Calculated properties

formula  symmetry  method  spin magnetic moment of Ir [Bohr magnetons]  experimental value
cubic perovskite BaIrO3  -  r2SCAN+D3  0.25  -
B2 YIr  Pm-3m  rev-vdW-DF2  0.00  -
honeycomb Li2IrO3  -  DFT-r2SCAN  0.48  ordered moment = 0.4 μB (for Ir, 5.9 K, neutron powder diffraction)
CaIrO3  Cmcm  revTPSS  0.37  -